Calculated properties

## YGaAl2N4 (Pm)
WC results
computed E_g: 2.07 eV

## Mg2ScTaO6 (P4/mmm)
r²SCAN results
length of lattice vector a: 3.943 Å
c lattice constant: 8.025 Å
density: 4.930 g/cm³
⟨d_NN⟩: 2.068 Å

## Cr5FeSe3Te3 (P3m1), under biaxial strain of -1.5% in the (0001) plane
PET-OMat-S (machine-learned potential) results
energy difference ΔE with respect to the unstrained lattice: 2.832 meV atom⁻¹
half-trace of the in-plane stress tensor (compression negative): -1.381 GPa

## ScCdInO4 (R3m), P = 7.5 GPa
PET-OMat-S (machine-learned potential) results
lowest zone-center optical phonon frequency (negative if imaginary): 51.13 cm^-1

## InBiPBr, two-dimensional structure, in-plane strain: +4%, biaxial
GGA-PBE results
remark: doubtful
ionization potential (IP): 5.43 eV

## CaCdZnTe3 (P3m1)
GGA-PBE results
average electron effective mass: 0.10 m_0

## 2H-tin(IV) sulfide
GW (G₀W₀@PBE) results
computed min. direct gap: 2.610 eV
lab value: smallest direct gap = 2.88 eV (optical measurement)

## Y2Sc2AlN5 (R3m)
SevenNet-l3i5 (machine-learned potential) results
formation enthalpy: -1.59 eV atom⁻¹

## Ca5Ge3H (I4/mcm), [100], [001] shear strain component = +6.75%
GGA-PBE results
remark: doubtful
electronic DOS in a window of about ±0.4 eV centered on the Fermi energy: 0.423 states/eV per atom

## ordered GaTe0.25Se0.25S0.5 (P3m1)
PBE+D3(BJ) results
length of lattice vector a: 3.775 Å
c lattice constant: 15.83 Å
density: 4.672 g/cm³
⟨d_NN⟩: 2.450 Å
shortest Se–X distance (X in the first shell): 2.483 Å
longest Se bond length in the first coordination shell: 2.483 Å

## TaIr2WO8 (Cmm2)
LDA results
formation enthalpy: -1.96 eV atom⁻¹

## Co3Pd (C2/m), spin-restricted
LDA (VWN) results
remark: doubtful: it includes the strain energy of another functional's geometry
energy difference ΔE relative to the calculation started from ferromagnetic (FM) order: 174.1 meV per Co atom

## Ti2NCl (P-6m2)
PET-OMat-S (machine-learned potential) results
mean atomic volume: 12.6 Å3/atom

## CsKMgSe2 (P-4m2), on the lattice of CsKMgTe2
GGA-PBEsol results
remark: without LO-TO splitting
highest-frequency Γ mode without LO–TO splitting: 208 cm^-1

## TiSi3C4 (P3m1), P = 3 GPa
GGA-PBEsol results
mean atomic volume: 10.8 Å3/atom

## Fe3CoPtNi (P4mm)
EAM (force field) results
remark: doubtful: it relaxed to a cell whose proportions differ from the given one's by over 8%
K_0: 194 GPa

## FePtNi6 (P4/mmm), under biaxial strain of -4.5% in the (001) plane
WC results
electronic DOS in a window of about ±0.2 eV centered on the Fermi energy: 1.257 states/eV per atom
spin polarization near the Fermi level: -61.28 %
largest local magnetic moment (spin contribution): 2.744 Bohr magnetons

## BaSrZrTiO6 (Pmmm)
HSE results
computed min. direct gap: 3.779 eV

## MnFe3 (P4/mmm)
GGA-PBEsol results
mean atomic volume: 10.7 Å3/atom

## Cu2PbO2 (C2/c)
PW91 results
mean atomic volume: 15.5 Å3/atom
lab value: volume = 15.08 Å³/atom (diffraction)

## Ca2HfNbO6 (P4/mmm)
GGA-PBEsol results
density: 5.711 g/cm³
⟨d_NN⟩: 2.168 Å
length of lattice vector a: 4.021 Å
c lattice constant: 8.048 Å
average Ca-site bond length (12 nearest neighbors): 2.844 Å

## PbSnSbF (Amm2)
LDA results
formation enthalpy: -0.61 eV atom⁻¹

## ThBi (Pm-3m)
PET-OMat-S (machine-learned potential) results
polycrystalline longitudinal elastic wave velocity v_l: 2.934 km s⁻¹
transverse elastic wave velocity in the polycrystal: 1.343 km s⁻¹
elastic-constant Debye temperature T_D: 144.0 K

## ordered In0.25Ga0.75Te0.25Se0.75 (P3m1), [1-100], [11-20] shear strain component = +2.4%
r²SCAN+D3(BJ)-ATM results
average electron effective mass: 0.14 m_0